Computed values

HfNbTi2Si4 (Pmmm, orthorhombic) (biaxially strained by +1.6% in the (100) plane, cell otherwise fixed) was studied in PET-OMat-S (machine-learned potential), where its E_strained − E_unstrained equals 7.421 meV per atom and its average in-plane stress (σxx + σyy)/2 (tensile > 0) equals 4.569 GPa.
Al2PAs (R3m) was studied in PBE+D4 (remark: without LO-TO splitting), where its highest phonon wavenumber at q = 0 (without LO–TO splitting) equals 427 1/cm.
Sr3HfZr2O9 (P4/mmm, tetragonal) was studied in HSE06@PBE, where its theoretical band-gap energy equals 5.29 eV.
Within PBE+D3(BJ), Sr2InSbO6 (P4/mmm, tetragonal) is found to have a bulk elastic modulus of 125 GPa.
Within PBEsol, aluminium arsenide (AlAs) (P6_3/mmc, hexagonal) is found to have a cell volume per atom of 21.9 Å³ per atom. When AlAs (F-43m) is measured, the volume is 22.67 Å³/atom (diffraction).
YInSc5N7 (Cm, monoclinic) (-2% isotropic strain within the (001) plane) was studied in GLLB-SC, where its theoretical min. direct gap equals 2.249 eV.
Within r²SCAN, MoCoSi (P-62m) (+0.75% uniaxial strain along [11-20]) is found to have a density of states N(E) averaged over approximately EF ± 0.2 eV of 0.931 states/eV per atom.
IrCoAl2 (P4/mmm, tetragonal) (+2.4% uniaxial deformation along [100], cell otherwise fixed) was studied in CHGNet 0.3.0 (machine-learned potential), where its E_strained − E_unstrained equals 5.164 meV per atom and its uniaxial stress (tension positive) equals 4.954 GPa.
CuInGeS4 (I-4, tetragonal) (+2.4% isotropic strain within the (001) plane) was studied in GLLB-SC, where its theoretical min. direct gap equals 2.433 eV.
Within LDA, SnMoSe4 (P2/m, monoclinic) is found to have a density of states N(E) averaged over approximately EF ± 0.2 eV of 0.602 states/eV per atom.
Within AM05, NaHNb2O6 (R3, rhombohedral) is found to have a theoretical band-gap energy of 2.77 eV.
Within HSE06, CdHgS2 (P-4m2, tetragonal) (-1.5% isotropic strain within the (001) plane) is found to have a theoretical band-gap energy of 0.91 eV.
Co2Cr3NiO8 (R-3m, rhombohedral) was studied in PBE+U, where its maximum local spin moment equals 2.880 Bohr magnetons.
RbBiO2 (C2/c, monoclinic) was studied in AM05, where its frequency of the lowest Γ-point optical mode (negative values denote imaginary frequencies) equals 60.71 1/cm.
Ge2Y2Te5 (P-3m1, trigonal) was studied in LDA, where its cell volume per atom equals 29.3 Å³ per atom.
SnSi3 (Fmm2) (+3% uniaxial strain along [001]) was studied in LDA, where its frequency of the lowest Γ-point optical mode (negative values denote imaginary frequencies) equals 100.1 1/cm.
zirconium orthogermanate (ZrGeO4) (I-4m2, tetragonal) (pressurized to 4 GPa) was studied in PBEsol, where its unit-cell parameter a equals 3.793 Å, its c-axis length equals 10.17 Å, its density ρ equals 5.171 g/cm^3, its mean nearest-neighbour (NN) spacing equals 1.918 Å, its minimum first-shell coordination distance d_min of O equals 1.877 Å and its longest center-to-vertex distance in the O coordination polyhedron equals 2.420 Å.
Si5C2Ge3 (I-4m2, tetragonal) was studied in PBEsol, where its density of states N(E) averaged over approximately EF ± 0.2 eV equals 0.090 states/eV per atom.
Within HSE06@PBE, yttrium monoaluminate (YAlO3) (I4/mcm, tetragonal) (pressurized to 2 GPa) is found to have a theoretical band-gap energy of 5.54 eV.
Within MS2, InN (F-43m) (remark: doubtful: it includes the strain energy of another functional's geometry) is found to have an energy difference ΔE with respect to the wurtzite phase of 12.29 meV per atom.
Within PBE+D3(BJ), NbSSe (R3m, rhombohedral) (-1.6% isotropic strain within the (0001) plane) is found to have a unit-cell parameter a of 3.306 Å, a c-axis length of 18.19 Å, a density ρ of 5.902 g/cm^3, a mean nearest-neighbour (NN) spacing of 2.494 Å, a minimum first-shell coordination distance d_min of S of 2.445 Å and a longest center-to-vertex distance in the S coordination polyhedron of 2.445 Å.
Within rSCAN, Sr2AlNbO6 (P4/mmm) (-1% biaxial strain in the (100) plane) (remark: doubtful) is found to have a hole conductivity effective mass (directional harmonic mean) of 1.268 m_e.
Within PBEsol, TmLi2In (Fm-3m, cubic) (in the unit cell of TmAu2In) is found to have a C12 of 23.17 GPa, a C44 of 33.00 GPa, a maximum local spin moment of 1.354 Bohr magnetons, a polycrystalline Poisson's ratio ν (Hill average) of 0.207, an aggregate compressional wave velocity VP of 3.301 km/s and a transverse sound velocity vt of the polycrystalline aggregate of 2.006 km/s.
A two-dimensional crystal of LiVI4 was studied in PBE (remark: not the ground state), where its total magnetic moment per atom equals 0.00 Bohr magnetons per atom.
BaPbTi2O6 (Pmm2) (-0.8% biaxial strain in the (010) plane) was studied in PBE (remark: doubtful: it relaxed to a cell whose proportions differ from the given one's by over 8%), where its theoretical band-gap energy equals 2.07 eV.
Within LDA, Mg4ZnO5 (Immm, orthorhombic) is found to have a CBM effective mass of 0.35 m_e.
zinc-blende BP (F-43m) was studied in PBE, where its unit-cell parameter a equals 4.546 Å, its density ρ equals 2.953 g/cm^3, its mean nearest-neighbour (NN) spacing equals 1.969 Å, its minimum first-shell coordination distance d_min of B equals 1.969 Å and its longest center-to-vertex distance in the B coordination polyhedron equals 1.969 Å. Experimentally, it has a = 4.54 Å (cubic) and a density of 2.94 g/cm³ (zincblende).
ZrTi3Si4 (Pmm2, orthorhombic) was studied in WC (remark: doubtful: it includes the strain energy of another functional's geometry), where its ΔEf equals -0.58 eV atom⁻¹.
Within GFN1-xTB (tight binding), WSSe (P-3m1, trigonal) (biaxially strained by +2% in the (0001) plane, cell otherwise fixed) is found to have a hole conductivity effective mass (directional harmonic mean) of 0.715 m_e, an E_strained − E_unstrained of 9.604 meV per atom and an average in-plane stress (σxx + σyy)/2 (tensile > 0) of 4.132 GPa.
Within r²SCAN, Sr2MnFeO5 (Fmmm) is found to have a total magnetic moment per atom of 0.11 Bohr magnetons per atom.
Within GLLB-SC, cubic SrZrO3 (Pm-3m) (remark: doubtful) is found to have a hole conductivity effective mass (directional harmonic mean) of 1.614 m_e.
Within r²SCAN, WC-type molybdenum mononitride (P-6m2, hexagonal) (biaxially strained by +2.4% in the (0001) plane, cell otherwise fixed) is found to have a frequency of the lowest Γ-point optical mode (negative values denote imaginary frequencies) of 434.9 1/cm.